Calculated properties

* Ge9Si in R3m: Tersoff (force field) elastic stiffness c44 53.13 GPa, Hill-averaged Poisson ratio 0.202, Vickers hardness (empirical model) 8.729 GPa, polycrystalline longitudinal sound velocity 5.529 km s⁻¹, polycrystalline shear wave velocity 3.378 km s⁻¹, Debye temperature (elastic) 394.3 K
* LaRh2InSn in I4mm: MACE-MPA-0 (machine-learned potential) elastic stiffness c44 11.53 GPa, Hill-averaged Poisson ratio 0.407, polycrystalline longitudinal sound velocity 3.134 km s⁻¹, polycrystalline shear wave velocity 1.241 km s⁻¹, Debye temperature (elastic) 147.4 K
* TiSi3C4 in P3m1: PET-OMat-S (machine-learned potential) elastic stiffness c44 71.62 GPa, Hill-averaged Poisson ratio 0.252, polycrystalline longitudinal sound velocity 10.07 km s⁻¹, polycrystalline shear wave velocity 5.801 km s⁻¹, Debye temperature (elastic) 857.5 K
* LiCe2ZnIn2 in P-6m2: PET-OMat-S (machine-learned potential) elastic stiffness c44 33.70 GPa, Hill-averaged Poisson ratio 0.249, polycrystalline longitudinal sound velocity 3.569 km s⁻¹, polycrystalline shear wave velocity 2.064 km s⁻¹, Debye temperature (elastic) 237.6 K
* ordered In0.5Ga0.5Se in P-6m2: SevenNet-l3i5+D3(BJ) (machine-learned potential) elastic stiffness c44 6.66 GPa, Hill-averaged Poisson ratio 0.329
* CsAg4Se3 in P4/mmm: PET-OMAD-S (machine-learned potential) elastic stiffness c44 13.57 GPa, Hill-averaged Poisson ratio 0.368, polycrystalline longitudinal sound velocity 2.633 km s⁻¹, polycrystalline shear wave velocity 1.204 km s⁻¹, Debye temperature (elastic) 139.4 K
* niobium carbide in P63/mmc: PET-OMAD-S (machine-learned potential) elastic stiffness c44 112.1 GPa, Hill-averaged Poisson ratio 0.278, polycrystalline longitudinal sound velocity 7.785 km s⁻¹, polycrystalline shear wave velocity 4.314 km s⁻¹, Debye temperature (elastic) 644.4 K; vs measured: NbC (Fm-3m): Debye temperature 742 K (from elastic constants, per gram-atom of alloy); NbC (fcc, Fm-3m): Poisson's ratio 0.21
* B1 tantalum carbide: PBEsol elastic stiffness c44 180.3 GPa, Hill-averaged Poisson ratio 0.230, polycrystalline longitudinal sound velocity 6.664 km s⁻¹, polycrystalline shear wave velocity 3.945 km s⁻¹, Debye temperature (elastic) 585.4 K; vs measured: C44 190 GPa (B1, single crystal, neutron data), Poisson's ratio 0.24 (experiment of Brown et al. 1966), Debye temperature 616 K (NaCl type, calorimetric)
* TiCr4C5 in R-3m: PET-OMat-S (machine-learned potential) elastic stiffness c44 186.4 GPa, Hill-averaged Poisson ratio 0.242, polycrystalline longitudinal sound velocity 9.049 km s⁻¹, polycrystalline shear wave velocity 5.282 km s⁻¹, Debye temperature (elastic) 845.9 K
* GePb2 in P-3m1: PET-OMat-S (machine-learned potential) elastic stiffness c44 12.05 GPa
* Ta3VO10 in P-4: PET-MAD-S 1.6 (machine-learned potential) elastic stiffness c44 44.66 GPa, Hill-averaged Poisson ratio 0.170, polycrystalline longitudinal sound velocity 4.319 km s⁻¹, polycrystalline shear wave velocity 2.723 km s⁻¹, Debye temperature (elastic) 376.3 K
* zinc oxide in P42/mnm: rigid-ion Morse (force field) elastic stiffness c44 34.83 GPa
* CsCl-type rubidium iodide in Pm-3m: MS2 elastic stiffness c44 5.25 GPa
* PbSi7C4Ge4 in P3m1: SevenNet-l3i5 (machine-learned potential) elastic stiffness c44 20.03 GPa
* NaSr2SiI in P4mm: PET-MAD-S 1.6 (machine-learned potential) elastic stiffness c44 3.72 GPa, Hill-averaged Poisson ratio 0.256
* ordered Ge1.5Si0.5C in P63/mmc: PET-OMAD-S (machine-learned potential) elastic stiffness c44 38.81 GPa, Hill-averaged Poisson ratio 0.255, polycrystalline longitudinal sound velocity 5.489 km s⁻¹, polycrystalline shear wave velocity 3.147 km s⁻¹, Debye temperature (elastic) 445.4 K
* In5N2Sb3 in R3m: PET-OMat-S (machine-learned potential) elastic stiffness c44 13.78 GPa
* zirconium nitride in Fm-3m, at 9 GPa: PBEsol elastic stiffness c44 130.8 GPa, Hill-averaged Poisson ratio 0.259, polycrystalline longitudinal sound velocity 8.443 km s⁻¹, polycrystalline shear wave velocity 4.817 km s⁻¹, Debye temperature (elastic) 707.7 K; vs measured: ZrN (B1, Fm-3m) at ambient pressure: Debye temperature 515 K (calorimetric, computed per mole of metal atoms, not per mole of all atoms, low-temperature specific heat); ZrN (Fm-3m) at ambient pressure: C44 138 GPa (295 K, neutron scattering), Poisson's ratio 0.25
* ordered Hg0.5Zn0.5S0.5Te0.5 in R3m: Stillinger-Weber (force field) elastic stiffness c44 21.65 GPa
* AgNi3In2 in P-6m2: MACE-MPA-0 (machine-learned potential) elastic stiffness c44 29.57 GPa
* Pd3Ir3GeSi2 in P-6: MACE-MPA-0 (machine-learned potential) elastic stiffness c44 86.50 GPa
* wurtzite aluminum antimonide: PET-OMat-S (machine-learned potential) elastic stiffness c44 23.97 GPa, Hill-averaged Poisson ratio 0.253, Vickers hardness (empirical model) 4.204 GPa, polycrystalline longitudinal sound velocity 4.540 km s⁻¹, polycrystalline shear wave velocity 2.611 km s⁻¹, Debye temperature (elastic) 277.1 K; vs measured: AlSb (F-43m): longitudinal speed of sound 4.85 km/s (298 K), transverse speed of sound 2.84 km/s, Debye temperature 292 K; AlSb (sphalerite, F-43m): Knoop hardness 395 kgf/mm², or 3.87 GPa (25 g load); AlSb (zincblende, F-43m): Poisson's ratio 0.33
* SrTiGa4 in P6/mmm: PET-OMat-S (machine-learned potential) elastic stiffness c44 37.37 GPa, Hill-averaged Poisson ratio 0.264, polycrystalline longitudinal sound velocity 4.266 km s⁻¹, polycrystalline shear wave velocity 2.416 km s⁻¹, Debye temperature (elastic) 290.1 K
* HfZr4S10 in I4/m: SevenNet-0 (machine-learned potential) elastic stiffness c44 16.28 GPa